Formula  Space group  Case  Method  Remark  Result  experiment
Al2Ge2O7  P21/m  In substituting for Ge (site 1 of 2), 1 in 8  PBEsol  doubtful  calculated maximum gap around the Fermi energy 2.052 eV  -
Tl2LiSbCl6  C2/m, no. 12  Sb-site Ti, site fraction 1/4  RS-DDH  -  calculated maximum gap around the Fermi energy 3.790 eV; calculated ε(lowest unoccupied) − ε(highest occupied) 3.790 eV; cell spin magnetic moment 1 μB; highest spin moment of any atom 0.895 μB  -
MgTe  R3m, no. 160  -  PBEsol  -  calculated maximum gap around the Fermi energy 2.370 eV; calculated ε(lowest unoccupied) − ε(highest occupied) 2.370 eV  MgTe (phase not stated): band gap = 3.49 eV
stannite-type SnZnCu2S4  -  Zn-site Pb, site fraction 1/4  r²SCAN+rVV10  -  calculated maximum gap around the Fermi energy 0.223 eV; calculated ε(lowest unoccupied) − ε(highest occupied) 0.223 eV  -
r-BN  R3m  neutral H interstitial, 64-atom cell  HSE06  -  calculated maximum gap around the Fermi energy 4.086 eV; calculated ε(lowest unoccupied) − ε(highest occupied) 0.625 eV; cell spin magnetic moment 1 μB; highest spin moment of any atom 0.047 μB  undoped BN (3-layer polytype, R3m): optical gap = 5.95 eV (8 K, micro-photoluminescence)
BaSrTe2  R-3m  -  PBEsol  -  calculated maximum gap around the Fermi energy 1.465 eV; calculated ε(lowest unoccupied) − ε(highest occupied) 1.465 eV  -
SnGe2Te3  Cm, no. 8  -  HSE06  -  calculated maximum gap around the Fermi energy 0.653 eV; calculated ε(lowest unoccupied) − ε(highest occupied) 0.653 eV  -
SnGe3O8  P2/m, no. 10  neutral Ge monovacancy (site 1 of 2), simulation box of 48 atoms  TASK  -  calculated maximum gap around the Fermi energy 2.216 eV; calculated ε(lowest unoccupied) − ε(highest occupied) 0.000 eV  -
scheelite-type MoSrO4  I4_1/a, no. 88  Sr-site Ru, site fraction 1/4  HISS  doubtful  calculated maximum gap around the Fermi energy 3.761 eV  -
MgZn3STe3  Amm2  Br substituting for S, 1 in 4  LDA  -  calculated maximum gap around the Fermi energy 0.650 eV; calculated ε(lowest unoccupied) − ε(highest occupied) 0.000 eV  -
TiHf2N2O3  Amm2, no. 38  neutral O monovacancy (site 1 of 4), simulation box of 48 atoms  PBE0  doubtful  calculated maximum gap around the Fermi energy 2.354 eV  -
wurtzite-kesterite ZnAg2SiS4  -  -  PBEsol+D3(BJ)  -  calculated maximum gap around the Fermi energy 1.861 eV; calculated ε(lowest unoccupied) − ε(highest occupied) 1.861 eV  band gap = 3.28 eV (monoclinic, direct)
Ge8SSe3Te4  Pm  neutral Te vacancy (site 1 of 4), 32-atom cell  DD-r²SCANH+SOC  -  calculated maximum gap around the Fermi energy 0.547 eV; calculated ε(lowest unoccupied) − ε(highest occupied) 0.547 eV  -
SiGe5N8  Pm, no. 6  neutral Si-on-Ge antisite (site 5 of 5), simulation box of 28 atoms  HSE06  -  calculated maximum gap around the Fermi energy 4.143 eV; calculated ε(lowest unoccupied) − ε(highest occupied) 4.143 eV  -
AgNCO  P2_1/m, no. 11  Ag-site Re, site fraction 1/8  PBEsol  -  calculated maximum gap around the Fermi energy 0.875 eV; calculated ε(lowest unoccupied) − ε(highest occupied) 0.875 eV  -
Zn2HgCdTe4  P-4m2, no. 115  Te-site Se (next to 2 Hg and 2 Zn), x_Se = 6.25%  HSE06  -  calculated maximum gap around the Fermi energy 1.224 eV; calculated ε(lowest unoccupied) − ε(highest occupied) 1.224 eV  -
SiSSe  P-1, no. 2  S-site As, site fraction 1/12  DD-r²SCANH  doubtful  calculated maximum gap around the Fermi energy 2.510 eV  -
SnMg2SiAs4  I-4, no. 82  Mg-site Ca (site 2 of 2), site fraction 1/10  HSE06  -  calculated maximum gap around the Fermi energy 1.849 eV; calculated ε(lowest unoccupied) − ε(highest occupied) 1.849 eV  -
ZnMgS2  Pmc2_1, no. 26  Zn-site Cd, site fraction 1/8  GLLB-SC  -  calculated maximum gap around the Fermi energy 4.580 eV; calculated ε(lowest unoccupied) − ε(highest occupied) 4.580 eV  -
delta′-SrSiO3  -  Si-site In (site 1 of 2), site fraction 1/8  DSH  doubtful  calculated maximum gap around the Fermi energy 5.266 eV  -
NiFrBr3  P6_3/mmc, no. 194  -  HSE03  -  calculated maximum gap around the Fermi energy 3.187 eV; calculated ε(lowest unoccupied) − ε(highest occupied) 3.187 eV; highest spin moment of any atom 1.638 μB  -
EuHBr  P4/nmm, no. 129  Eu-site Na, x_Na = 25%  HISS  -  calculated maximum gap around the Fermi energy 2.658 eV; calculated ε(lowest unoccupied) − ε(highest occupied) 0.132 eV; cell spin magnetic moment 20 μB; highest spin moment of any atom 6.721 μB  -
Ga2BaSe2Te2  Cccm, no. 66  neutral Ba monovacancy, simulation box of 42 atoms  PBEsol  -  calculated maximum gap around the Fermi energy 1.018 eV; calculated ε(lowest unoccupied) − ε(highest occupied) 0.000 eV  -
Cu2BaRb9Sb4  P1, no. 1  far configuration  HSE12  doubtful: the moment doesn't fit the electron count, so bands are partly filled on this k-mesh  calculated maximum gap around the Fermi energy 0.684 eV; calculated ε(lowest unoccupied) − ε(highest occupied) 0.000 eV; cell spin magnetic moment 1.75 μB; highest spin moment of any atom 0.105 μB  -